{"formula": "AuCuO", "sg": "Cmme", "xc": "B3LYP", "theoretical widest DOS gap near the Fermi level E_F [eV]": 1.705, "theoretical energy separation between the highest filled and lowest empty states [eV]": 1.705}
{"formula": "TaVS4", "sg": "P-6m2", "xc": "rev-vdW-DF2", "electronic DOS in a window of about ±0.4 eV centered on the Fermi energy [states/eV per atom]": 0.559, "spin polarisation of the electronic states near the Fermi level [%]": -12.74, "maximum spin magnetic moment on a single atom [Bohr magnetons]": 0.807}
{"formula": "ZrCoH3", "sg": "Cmcm", "case": "Ni substituting for Co, 12.5% Ni", "xc": "DFT-PBEsol", "electronic DOS in a window of about ±0.4 eV centered on the Fermi energy [states/eV per atom]": 0.436, "spin polarisation of the electronic states near the Fermi level [%]": -0.48, "total magnetic moment per cell [Bohr magnetons]": 0.526, "maximum spin magnetic moment on a single atom [Bohr magnetons]": 0.205}
{"formula": "SiC", "sg": "Cm", "case": "B substituting for Si (site 3 of 4), 1 in 16", "xc": "DFT (r2SCAN)", "lattice parameter a [Å]": 11.33, "b-axis lattice constant [Å]": 3.042, "c-axis lattice parameter [Å]": 5.066, "average distance from the dopant site to its 4 nearest neighbors [Å]": 1.737, "relative change in volume per atom [%]": -2.219}
{"formula": "delta1-MoN", "case": "(11-20) surface, 7.2 Å film", "xc": "DFT-PBE", "surface energy σ [J/m2]": 1.91}
{"formula": "paraelectric LiTaO3", "xc": "DFT (r2SCAN)", "atomic volume [Å³/atom]": 10.6, "measured": "LiTaO3 (R3c): volume 10.56 Å³/atom (diffraction)"}
{"formula": "TiNbP2", "sg": "Imm2", "case": "(100) surface, 5.0 Å film", "xc": "DFT-PBE", "surface energy σ [J/m2]": 2.32}
{"formula": "wurtzite CdS", "sg": "P63mc", "xc": "vdW-DF2", "theoretical minimum direct band gap [eV]": 1.151, "measured": "band gap 2.5 eV (298 K)"}
{"formula": "ZrPtSi", "sg": "F-43m", "case": "(110) surface, 8.7 Å film", "xc": "PET-OMat-S+D3(BJ) (machine-learned potential)", "surface energy σ [J/m2]": 2.39}
{"formula": "chalcopyrite-type CuPN2", "case": "(110) surface, 4.6 Å film", "xc": "PBE+D3(BJ)", "theoretical minimum direct band gap [eV]": 1.419}
{"formula": "In2AlP2Sb", "sg": "P-3m1", "case": "(11-20) surface, 7.6 Å film", "xc": "DFT (r2SCAN)", "surface energy σ [J/m2]": 0.30}
{"formula": "romarchite (SnO)", "case": "freestanding sheet, 5 layers", "xc": "DFT (LDA)", "remark": "doubtful", "work function Φ [eV]": 4.24, "measured": "SnO (P4/nmm): work function 5.2 eV (film)"}
{"formula": "Hf2NbN3", "sg": "Immm", "case": "(001) surface, 9.5 Å film", "xc": "SevenNet-0 (machine-learned potential)", "surface energy σ [J/m2]": 2.30}
{"formula": "Se2S", "sg": "C2", "xc": "PBE+D3(BJ)", "remark": "doubtful", "atomic volume [Å³/atom]": 23.9}
{"formula": "WMoGe2Si2", "sg": "Cm", "case": "(010) surface, 6.6 Å film", "xc": "PET-OMat-S (machine-learned potential)", "surface energy σ [J/m2]": 2.15}
{"formula": "MgPbO2", "sg": "P4/nmm", "xc": "HSE06+D3(BJ)", "theoretical bandgap energy [eV]": 2.77}